formula  symmetry  case  theory  remark  result  experimental value
rhombohedral HfHgI6  R-3  -  LDA  -  lowest zone-center optical phonon frequency (negative if imaginary) 28.61 cm^-1  -
orthorhombic ordered Al0.4In0.6N  Imm2  -  LDA  -  formation energy from the elements -0.74 eV atom⁻¹  -
trigonal magnesium antimonide  P-3m1  uniaxial strain ε = +0.5% along [0001]  PBEsol  -  volume per atom 25.9 Å³ per atom  unstrained Mg3Sb2 (P-3m1): volume 26.18 Å³/atom (diffraction)
CoNi3Si8  Cmmm  -  r²SCAN  -  DOS within ~0.4 eV of E_F 0.163 states/eV per atom  -
tetragonal strontium thioaluminate  I422  (110) in-plane biaxial strain of +0.8%  LDA  -  strain energy 0.847 meV atom⁻¹; mean in-plane normal stress in the tension-positive convention 0.829 GPa  -
Rb2Mg3GeP4  C222  -  PBEsol  doubtful  static ε_r 13.5  -
tetragonal GaLa2Pt  P4/mmm  -  PET-OMat-S (machine-learned potential)  -  shear modulus (VRH average) 20.24 GPa; VRH Young's modulus 54.75 GPa; elastic constant C11 103.6 GPa; elastic constant C12 53.34 GPa; elastic constant C13 45.60 GPa; elastic constant C33 73.62 GPa  -
monoclinic Ag2BaS2SiTe2  C2  -  SCAN+rVV10  -  computed band gap 0.97 eV  -
orthorhombic PtScZn  Cmcm  -  PBEsol  -  intrinsic resistivity at 300 K 14.0 μΩ·cm  -
orthorhombic tantalum monohydride  Cccm  -  r²SCAN  -  cell parameter a 3.502 Å; b-axis lattice constant 4.812 Å; cell parameter along the c axis 4.854 Å; volumetric mass density 14.78 g/cm3; ⟨d_NN⟩ 1.920 Å  TaH (phase not stated): density 15.1 g/cm³ (given as specific gravity)
cubic AgAlCuZn  F-43m  -  r²SCAN  -  formation energy from the elements -0.05 eV atom⁻¹  -
tetragonal MnRu2V  P4/mmm  -  r²SCAN  -  volume per atom 13.4 Å³ per atom  -
tetragonal PbSnTe4Zn2  I-4  -  BEEF-vdW  -  m_h* (harmonic average over directions) 0.675 m_e  -
monoclinic gallium(III) oxide  C2/m  -  PBEsol  -  lowest zone-center optical phonon frequency (negative if imaginary) 48.55 cm^-1  -
YScF6  Fm-3m  -  r²SCAN  -  volumetric mass density 2.794 g/cm3; ⟨d_NN⟩ 2.037 Å; cell parameter a 8.383 Å; mean Sc-site bond distance (CN = 6) 2.017 Å  -
hexagonal InMgZn  P-62m  lattice parameters set to MgZnAl values  r2SCAN-L  -  DOS within ~0.2 eV of E_F 0.346 states/eV per atom  -